crystal  symmetry  case  observed  functional  remark  result
HfTi₂  -  thin film exposing the (100) face, about 7 Å thick ({111} on the underlying cubic axes), with Ta for the outermost Ti  -  DFT (PBE)  -  electronic density of states near the Fermi level (within about 0.2 eV) 1.519 states/eV per atom
laffittite (AgHgAsS₃)  -  neutral Ag vacancy defect, 36-atom cell, from the pure elements  -  DFT (PBE)  doubtful: it includes the strain energy of another functional's geometry  defect formation enthalpy ΔHf 0.95 eV
trigonal ordered Mo₀.₅W₀.₅S₁.₅Se₀.₅  P3m1  neutral Mo vacancy defect (next to 3 S and 3 Se), 36-atom cell, from the pure elements  -  PBE+D3(BJ)  -  defect formation enthalpy ΔHf 5.74 eV
monoclinic ordered Bi₂S₁.₅Te₁.₅  Cm  -  -  DFT-LDA  -  mh* (harmonic average over directions) 0.426 m0
rhombohedral AgHF₂ (silver hydrogen difluoride)  R3̄m  (112̄0) surface, 9.3 Å film  -  r2SCAN meta-GGA  -  EA 3.76 eV
cubic ordered Ba₀.₅Ca₀.₅Zr₀.₅Ti₀.₅O₃  F4̄3m  -  -  HSE06 hybrid DFT  -  theoretical bandgap 3.90 eV
hexagonal ordered Ge₁.₅Sn₁.₅N₄  P6̄  Al at the Ge position, 1 in 6  -  DFT (PBE)  -  length of lattice vector a 8.564 angstrom; cell length c 3.280 angstrom; average bond length at the dopant site (4 nearest neighbors) 1.892 angstrom; change in cell volume per atom 0.719 %
monoclinic ordered BiSbTe₂.₅Se₀.₅  Cm  -  -  PET-MAD-S 1.6+D3(BJ) (machine-learned potential)  -  average volume per atom 32.9 Å3/atom
monoclinic Ga₅AlP₅As  Pm  -  -  DFT (PBE)  doubtful: it includes the strain energy of another functional's geometry  E_f -0.40 eV/atom
α-quartz-type beryllium difluoride  -  -  volume = 11.21 Å³/atom (100 K, diffraction)  PET-OMat-S (machine-learned potential)  -  average volume per atom 11.9 Å3/atom
hexagonal Al₂CO (aluminium monoxycarbide)  P6̄m2  neutral Al vacancy defect (next to 3 C and 2 O), 32-atom cell  -  r2SCAN meta-GGA  -  net magnetic moment of the simulation cell (spin only) 1 μB; largest single-site spin moment (m_max) 0.153 μB
orthorhombic CoNiGeSi  Pmm2  (110) surface, 6.7 Å film  -  DFT (PBEsol)  doubtful: the cell's symmetry or starting geometry may have kept it from a lower structure  vacuum work function 4.80 eV